ordered Cd0.5Hg0.5S (I-42d), neutral Cd_Hg center, 32-atom cell | evGW0@PBEsol | calculated maximum bandgap in the neighbourhood of the Fermi energy 0.678 eV | calculated HOMO-LUMO gap 0.678 eV
wadsleyite (Mg2SiO4) (Imma), Mn_Si center, 1 in 8 | r2SCAN (remark: doubtful) | calculated maximum bandgap in the neighbourhood of the Fermi energy 1.335 eV; vs observed: undoped Mg2SiO4 (forsterite, Pnma): optical gap 7.5 eV (single crystal, onset of absorption, possibly excitonic, band gap may be higher, optical transmission)
alpha-Ge3N4, vanadium dopant on a germanium site (site 2 of 2), 1 in 12 | B3PW91 (remark: doubtful) | calculated maximum bandgap in the neighbourhood of the Fermi energy 2.456 eV
Cs4Tl2Rh2BrCl11 (Pm), close pair | TM | calculated maximum bandgap in the neighbourhood of the Fermi energy 1.646 eV | calculated HOMO-LUMO gap 1.646 eV
NaLi2AsO4 (Pmn2_1), Cl_O center (site 2 of 3), 1 in 16 | HSE06 | calculated maximum bandgap in the neighbourhood of the Fermi energy 2.667 eV | calculated HOMO-LUMO gap 1.830 eV | total spin magnetic moment of the cell 1 μB | largest single-site spin moment (m_max) 0.159 μB
Mg2Pb2S3Se (Pm), Br_S center (site 3 of 3), 1 in 12 | HSE06 | calculated maximum bandgap in the neighbourhood of the Fermi energy 1.162 eV | calculated HOMO-LUMO gap 0.000 eV
InSnTe, ultrathin sheet | HSE06 | calculated maximum bandgap in the neighbourhood of the Fermi energy 0.817 eV | calculated HOMO-LUMO gap 0.817 eV
K3YCl6 (R-3), S_Cl center, 1 in 24 | HSE06 | calculated maximum bandgap in the neighbourhood of the Fermi energy 3.265 eV | calculated HOMO-LUMO gap 2.045 eV | total spin magnetic moment of the cell 1 μB | largest single-site spin moment (m_max) 0.740 μB
InAl4PSb4 (I-4), Bi_Sb center, 1 in 12 | HSE06 | calculated maximum bandgap in the neighbourhood of the Fermi energy 1.754 eV | calculated HOMO-LUMO gap 1.754 eV
Hf2Sn2S3Se5 (P3m1), neutral V_Hf center (next to 6 Se), 36-atom cell | MVS (remark: doubtful: the moment doesn't fit the electron count, so bands are partly filled on this k-mesh) | calculated maximum bandgap in the neighbourhood of the Fermi energy 0.213 eV | calculated HOMO-LUMO gap 0.000 eV
ilmenite-type ZnSiO3 (R-3) | HSE06 | calculated maximum bandgap in the neighbourhood of the Fermi energy 5.962 eV | calculated HOMO-LUMO gap 5.962 eV
ZnTe (F-43m) | r2SCANh | calculated maximum bandgap in the neighbourhood of the Fermi energy 2.350 eV | calculated HOMO-LUMO gap 2.350 eV; vs observed: band gap 2.26 eV (298 K)
AsOF (Cc), Ge_As center, 1 in 12 | rVV10 | calculated maximum bandgap in the neighbourhood of the Fermi energy 2.485 eV | calculated HOMO-LUMO gap 0.664 eV
SrGa2O4 (Ama2), neutral V_O center (site 1 of 3), 42-atom cell | PBEsol | calculated maximum bandgap in the neighbourhood of the Fermi energy 2.362 eV | calculated HOMO-LUMO gap 2.362 eV; vs observed: undoped SrGa2O4 (phase not stated): optical gap 4.7 eV (optical absorption)
KAuSe2 (P4/mbm), Mg substituting for Au, 12.5% Mg | HSE06 | calculated maximum bandgap in the neighbourhood of the Fermi energy 1.445 eV | calculated HOMO-LUMO gap 0.000 eV
Ag2CdSiS4 (Pmn2_1), Ge_Cd center, 1 in 4 | RS-DDH | calculated maximum bandgap in the neighbourhood of the Fermi energy 2.539 eV | calculated HOMO-LUMO gap 2.539 eV; vs observed: undoped Ag2CdSiS4 (Pmn21): band gap 2.56 eV (powder, diffuse reflectance)
KNa2Ag3P2 (R-3m), neutral Na-on-K antisite, 32-atom cell | vdW-DF3-opt2 | calculated maximum bandgap in the neighbourhood of the Fermi energy 0.357 eV | calculated HOMO-LUMO gap 0.357 eV
Cs2Al2P2O9 (P-1), neutral Al vacancy, 45-atom cell | r2SCAN | calculated maximum bandgap in the neighbourhood of the Fermi energy 4.119 eV | calculated HOMO-LUMO gap 0.024 eV
MgCd3Te4 (I-42m), neutral Te vacancy, 32-atom cell | PBEsol | calculated maximum bandgap in the neighbourhood of the Fermi energy 0.911 eV | calculated HOMO-LUMO gap 0.911 eV
ordered Mg0.25Zn0.75S (Pmm2), Se_S center (next to 2 Mg and 2 Zn), 1 in 16 | mTASK | calculated maximum bandgap in the neighbourhood of the Fermi energy 4.345 eV | calculated HOMO-LUMO gap 4.345 eV; vs observed: Mg0.25Zn0.75S (alloy, P63mc): band gap 3.95 eV (film, 300 K, optical transmission)
NaInSe2 (R-3m), Hg_In center, 1 in 7 | HSE06 (remark: doubtful: a missing or small moment may come from starting with too little spin, or none) | calculated maximum bandgap in the neighbourhood of the Fermi energy 1.574 eV | calculated HOMO-LUMO gap 0.000 eV | total spin magnetic moment of the cell 0.250 μB | largest single-site spin moment (m_max) 0.024 μB
BaSr2S3 (P-3m1), neutral Ba_Sr center, 24-atom cell | evGW@r2SCAN | calculated maximum bandgap in the neighbourhood of the Fermi energy 4.032 eV | calculated HOMO-LUMO gap 4.032 eV
In2GaAlP4 (I-42m), Hg_Al center, 1 in 4 | WC | calculated maximum bandgap in the neighbourhood of the Fermi energy 0.987 eV | calculated HOMO-LUMO gap 0.000 eV; vs observed: undoped Al0.25Ga0.25In0.5P (alloy, F-43m): band gap 2.25 eV (disordered alloy, at direct-indirect crossover composition)
YScAl2N4 (P2/m) | vdW-DF2 | calculated maximum bandgap in the neighbourhood of the Fermi energy 0.773 eV | calculated HOMO-LUMO gap 0.773 eV
Ga4Al3N7 (Cm) | evGW0@PBEsol | calculated maximum bandgap in the neighbourhood of the Fermi energy 4.201 eV | calculated HOMO-LUMO gap 4.201 eV
CsMnBr3 (P6_3/mmc), neutral V_Cs center, 30-atom cell | WC (remark: not the ground state) | calculated maximum bandgap in the neighbourhood of the Fermi energy 1.047 eV | calculated HOMO-LUMO gap 0.000 eV
hexagonal KLiSO4, N_O center (2-fold site), 1 in 24 | HSE03 (remark: doubtful: the run may have ended in a false, metastable or unconverged electronic or spin state) | calculated maximum bandgap in the neighbourhood of the Fermi energy 4.810 eV | calculated HOMO-LUMO gap 0.000 eV
MgZrF6 (Fm-3m) | evGW@r2SCAN | calculated maximum bandgap in the neighbourhood of the Fermi energy 13.54 eV | calculated HOMO-LUMO gap 13.54 eV
VH4O2Cl2 (C2/m), Br substituting for Cl, 1 in 10 | PBEsol (remark: not the ground state) | calculated maximum bandgap in the neighbourhood of the Fermi energy 0.827 eV | calculated HOMO-LUMO gap 0.827 eV
K2SrSnCl6 (R3), neutral Li_i center, 30-atom cell | DD-r2SCANH (remark: doubtful) | calculated maximum bandgap in the neighbourhood of the Fermi energy 3.379 eV
delafossite CuInO2 (R-3m), Ru substituting for Cu, 1 in 7 | HISS | calculated maximum bandgap in the neighbourhood of the Fermi energy 1.477 eV | calculated HOMO-LUMO gap 1.477 eV | total spin magnetic moment of the cell 3 μB | largest single-site spin moment (m_max) 1.818 μB
γ-Ni2SiO4, W_Ni center, 25% W | DD-RSH-CAM | calculated maximum bandgap in the neighbourhood of the Fermi energy 3.669 eV | calculated HOMO-LUMO gap 1.563 eV | total spin magnetic moment of the cell 8 μB | largest single-site spin moment (m_max) 1.860 μB